Calculated properties

- LaScO₃ (P3m1): DFT-PBEsol (remark: without LO-TO splitting) highest phonon wavenumber at q = 0 (without LO–TO splitting) 576 cm⁻¹
- GdRu2Ge2 (I4/mmm): DFT-r2SCAN density of electronic states g(E) within roughly 0.2 eV on either side of the Fermi level 0.478 states/eV per atom, near-EF spin polarization -4.19 %, largest local spin magnetic moment μ_spin 6.832 μ_B
- Ba₂LaNbO₆ (C2/m): SevenNet-0 (machine-learned potential) mean atomic volume 17 Å^3/atom [measured: volume 16.10 Å³/atom (diffraction)]
- Cs₂LaYZn₂Te₆ (C2/m), +2% strain along [001], no Poisson relaxation: DFT-PBE reciprocal of the direction-averaged inverse hole effective mass 0.430 m_e, strain energy 2.289 meV/atom, uniaxial stress (+ tensile, − compressive) 0.915 GPa